DFT results

[DFT (PBEsol)] cesium sodium titanium fluoride Cs2NaTiF6 (Fm-3m), (1 1 0) facet, 6.2-Å-thick slab: surface energy = 0.3 J m⁻²
[hybrid DFT (HSE06)] WMoIrAg, (001) film, about 10 Å thick (on the ordered crystal's own axes), with Ru for the outermost Mo: work function φ = 4.5 eV
[DFT (r2SCAN)] Ag2BeSiTe4 (I-4), substitutional gold impurity at the silver site (site 1 of 2), 1-in-16 replacement: ΔE_sub = 0.3 eV
[DFT (r2SCAN)] kesterite Cu2ZnGeS4 (I-4), Si substituting for Zn, 1 in 5: calculated max. energy gap near EF = 0.505 eV, calculated energy of the lowest unoccupied state relative to the highest occupied state = 0.000 eV [measured: undoped Cu2ZnGeS4 (I-4): band gap 2.25 eV (single crystal, spectroscopic ellipsometry at room temperature)]